r²SCAN run on V3S4 (P63/m), O substituting for S (6-fold site), 1 in 16 finished: lattice constant a = 9.013 Å, lattice constant c = 3.198 Å, mean distance from the doped site to its 6 nearest neighbours = 2.287 Å, change in volume per atom = -2.755 %
r²SCAN run on Ca5Y3S8 (R-3m) finished: lattice constant a = 7.916 Å, lattice constant c = 19.54 Å
r²SCAN run on Y5Al3C4 (P4/mbm) finished: lattice constant a = 10.91 Å, lattice constant c = 3.513 Å [experimental value: a = 10.844, c = 3.523 Å (single crystal, single-crystal diffraction)]
r²SCAN run on Y18Sn6PTe11 (C2) finished: lattice constant a = 14.48 Å, lattice constant b = 13.10 Å, lattice constant c = 12.37 Å
GGA-PBEsol run on PdNiCu2 (R-3m) finished: lattice constant a = 2.595 Å, lattice constant c = 24.75 Å, density = 10.09 g/cm³, mean distance to the nearest neighbour = 2.499 Å, shortest distance between two atoms = 2.467 Å
GGA-PBEsol run on Sr3Ag11 (C2/m), calcium substitutional on strontium (Ca_Sr) (16-fold site), on 1 of 6 sublattice sites finished: lattice constant a = 14.37 Å, lattice constant b = 9.732 Å, lattice constant c = 4.575 Å, mean distance from the doped site to its 16 nearest neighbours = 3.350 Å, change in volume per atom = -0.960 %
r²SCAN run on PdTe2 (P-3m1), phosphorus substitutional on tellurium (P_Te), on 1 of 18 sublattice sites finished: lattice constant a = 4.046 Å, lattice constant c = 5.208 Å, mean distance from the doped site to its 3 nearest neighbours = 2.447 Å, change in volume per atom = -1.350 %
r²SCAN run on Sr2Cu3O5 (Cmmm), lutetium substitutional on strontium (Lu_Sr), on 1 of 8 sublattice sites finished: lattice constant a = 3.906 Å, lattice constant b = 19.40 Å, lattice constant c = 3.404 Å, mean distance from the doped site to its 8 nearest neighbours = 2.411 Å, change in volume per atom = -1.880 %
GGA-PBEsol run on Y2FeC2 (C2/m) finished: lattice constant a = 10.76 Å, lattice constant b = 4.977 Å, lattice constant c = 6.604 Å, density = 5.679 g/cm³, mean distance to the nearest neighbour = 2.059 Å, β of the conventional cell = 121.5 °
r²SCAN run on CrGaB2O6 (R-3), Si substituting for B, 1 in 8 finished: lattice constant a = 4.622 Å, lattice constant c = 14.35 Å, mean distance from the doped site to its 3 nearest neighbours = 1.652 Å, change in volume per atom = 2.377 %
r²SCAN run on Y4Sc3InN8 (Imm2) finished: lattice constant a = 4.745 Å, lattice constant b = 4.750 Å, lattice constant c = 18.85 Å
r²SCAN run on La3As2S (P-3m1) finished: lattice constant a = 4.323 Å, lattice constant c = 10.52 Å, density = 5.840 g/cm³, mean distance to the nearest neighbour = 3.038 Å, shortest distance between two atoms = 3.026 Å
r²SCAN run on Mg3CdZn2Te6 (Cm), lithium substitutional on zinc (Li_Zn) (site 1 of 2), dopant: Li, 25% finished: lattice constant a = 19.85 Å, lattice constant b = 4.495 Å, lattice constant c = 8.939 Å, mean distance from the doped site to its 4 nearest neighbours = 2.753 Å, change in volume per atom = 0.392 %
r²SCAN run on Ga5AlAs3Sb3 (Cm), Se substituting for As (site 3 of 3), 1 in 9 finished: lattice constant a = 13.89 Å, lattice constant b = 4.208 Å, lattice constant c = 11.83 Å, mean distance from the doped site to its 4 nearest neighbours = 2.586 Å, change in volume per atom = 1.203 %
r²SCAN run on Hg2PCl2 (C2/m) finished: lattice constant a = 8.750 Å, lattice constant b = 8.023 Å, lattice constant c = 7.697 Å [experimental value: b = 7.977 Å (single crystal, single-crystal diffraction, on the paper's own axes)]
r²SCAN run on ZrRu2Sn (Fm-3m), Si substituting for Sn, 1 in 8 finished: lattice constant a = 6.404 Å, mean distance from the doped site to its 8 nearest neighbours = 2.700 Å, change in volume per atom = -1.403 %
r²SCAN run on Ti2Pt3Ni3 (Pmmm), hafnium substitutional on titanium (Hf_Ti), on 1 of 8 sublattice sites finished: lattice constant a = 3.732 Å, lattice constant b = 3.808 Å, lattice constant c = 7.569 Å, mean distance from the doped site to its 12 nearest neighbours = 2.712 Å, change in volume per atom = 1.096 %
HSE06 run on In2GaP2As (Cm) finished: lattice constant a = 13.65 Å, lattice constant b = 4.105 Å, lattice constant c = 5.833 Å, density = 4.895 g/cm³, mean distance to the nearest neighbour = 2.453 Å, β of the conventional cell = 115.1 °
r²SCAN run on Zr2CoNi (P21/m), aluminum substitutional on cobalt (Al_Co), dopant: Al, 12.5% finished: lattice constant a = 5.219 Å, lattice constant b = 4.060 Å, lattice constant c = 6.502 Å, mean distance from the doped site to its 9 nearest neighbours = 2.760 Å, change in volume per atom = 1.545 %
r2SCAN+D3(BJ) run on TaWS2Te2 (P-6m2), phosphorus substitutional on tellurium (P_Te), on 1 of 8 sublattice sites finished: lattice constant a = 3.400 Å, lattice constant c = 13.07 Å, mean distance from the doped site to its 3 nearest neighbours = 2.375 Å, change in volume per atom = -1.487 %
r²SCAN run on AgP2BiS6 (P-1), antimony substitutional on bismuth (Sb_Bi), on 1 of 4 sublattice sites finished: lattice constant a = 6.443 Å, lattice constant b = 7.403 Å, lattice constant c = 9.831 Å, mean distance from the doped site to its 7 nearest neighbours = 2.919 Å, change in volume per atom = 0.667 %
HSE06 run on Zr3PbO8 (I-42m) finished: lattice constant a = 5.123 Å, lattice constant c = 10.61 Å
HSE06 run on LiCNS (Pnma) finished: lattice constant a = 12.57 Å, lattice constant b = 3.709 Å, lattice constant c = 5.299 Å, density = 1.748 g/cm³, mean distance to the nearest neighbour = 1.505 Å, shortest distance between two atoms = 1.174 Å [experimental value: a = 12.151, b = 3.736 Å (single crystal, single-crystal X-ray diffraction, on the paper's own axes)]
HSE06 run on Lu2ScAlO6 (R3), hafnium substitutional on scandium (Hf_Sc), on 1 of 4 sublattice sites finished: lattice constant a = 5.328 Å, lattice constant c = 15.54 Å, mean distance from the doped site to its 6 nearest neighbours = 2.140 Å, change in volume per atom = 0.019 %